[HSE06] SnSe2, sheet, on the lattice of PtSe2: theoretical band gap = 1.34 eV
[RPBE] Li2TaNbO6 [R3], +2.25% biaxial strain in the (10-10) plane (remark: doubtful): mean electron effective mass = 2.67 m_e
[GLLB-SC] CsKH6SnO6 [R3], +1% biaxial strain in the (0001) plane: theoretical smallest direct gap = 6.964 eV
[r2SCAN] NaFeF3 [Cmcm], spins ferromagnetic: largest spin moment on one atom = 3.479 μB; vs observed: NaFeF3 (Pnma): ordered moment = 4.25 μB (for Fe, at 2 K, by neutron diffraction, on a powder)
[PBE] Ga3Al3NP5 [Cm], +3% uniaxial strain along [010], other dimensions held: energy relative to the unstrained cell = 7.647 meV/atom, uniaxial stress, positive in tension = 4.218 GPa
[TPSS] dhcp Pd (remark: doubtful: it includes the strain energy of another functional's geometry): energy relative to the I4/mmm structure = -26.17 meV/atom
[PET-OMAD-S+D3(BJ) (machine-learned potential)] Pb2ZrTiO6 [P4mm], +0.75% uniaxial strain along [100]: energy relative to the unstrained cell = 0.365 meV/atom, uniaxial stress, positive in tension = 1.247 GPa
[PBEsol] Ga3PAs2 [I-4m2] (remark: without LO-TO splitting): highest zone-center phonon frequency = 347 cm-1